First-principles data

crystal	symmetry	system	method	remark	result	expt.
trigonal CoCuSn2	P-3m1	-2.4% biaxial strain in the (11-20) plane	optB86b-vdW	-	density of states within about 0.2 eV of the Fermi level 0.626 states/eV per atom; mean Fermi velocity 5.604 10⁵ m/s; energy relative to the unstrained cell 10.33 meV/atom; mean in-plane stress, positive in tension -3.992 GPa	-
rhombohedral Pb2Si3C3Sn2	R3m	on the lattice of Ge2Si3C3Sn2	DFT-LDA	-	density of states within about 0.2 eV of the Fermi level 0.312 states/eV per atom	-
rhombohedral GeSb2Se2Te2	R-3m	+1.5% biaxial strain in the (0001) plane	DFT (PBEsol)	-	density of states within about 0.2 eV of the Fermi level 0.113 states/eV per atom; energy relative to the unstrained cell 2.546 meV/atom; mean in-plane stress, positive in tension 1.102 GPa	-
tetragonal Au2PdSn2Sb	P-4m2	-	DFT (PBE)	-	density of states within about 0.2 eV of the Fermi level 0.444 states/eV per atom	-
B2 ScRu	Pm-3m	at 4 GPa	DFT (PBEsol)	-	density of states within about 0.2 eV of the Fermi level 0.894 states/eV per atom; mean Fermi velocity 5.287 10⁵ m/s; melting point 2058 K	ScRu (Pm-3m) at ambient pressure: melting point = 2033 K (thermal analysis and Pirani-Alterthum method)
TaW2N3	P-6m2	-1% biaxial strain in the (0001) plane	DFT (PBEsol)	-	density of states within about 0.2 eV of the Fermi level 0.415 states/eV per atom	-
orthorhombic Pt2GeSi	Pmc21	-	r²SCAN+SOC	-	density of states within about 0.2 eV of the Fermi level 0.240 states/eV per atom	-
face-centered cubic platinum	-	+0.8% biaxial strain in the (001) plane	DFT (PBE)	-	density of states within about 0.2 eV of the Fermi level 1.775 states/eV per atom; mean Fermi velocity 4.319 10⁵ m/s; energy relative to the unstrained cell 1.602 meV/atom; mean in-plane stress, positive in tension 1.878 GPa	-
tetragonal ZrTiS4	I-4m2	+2% biaxial strain in the (110) plane, other dimensions held	DFT (PBEsol)	doubtful	density of states within about 0.2 eV of the Fermi level 0.085 states/eV per atom	-
hexagonal molybdenum phosphide	-	-2.4% biaxial strain in the (0001) plane	r2SCAN meta-GGA	-	density of states within about 0.2 eV of the Fermi level 0.335 states/eV per atom; mean Fermi velocity 6.968 10⁵ m/s; energy relative to the unstrained cell 21.71 meV/atom; mean in-plane stress, positive in tension -10.31 GPa	-
monoclinic IrPdNi2Si4	Pm	+2% biaxial strain in the (010) plane	revPBE	-	density of states within about 0.2 eV of the Fermi level 0.290 states/eV per atom	-
cubic GeNiSi	F-43m	on the lattice of PtNiSi	DFT (PBEsol)	-	density of states within about 0.2 eV of the Fermi level 0.331 states/eV per atom; mean Fermi velocity 7.569 10⁵ m/s; largest spin moment on one atom 0.000 μB	-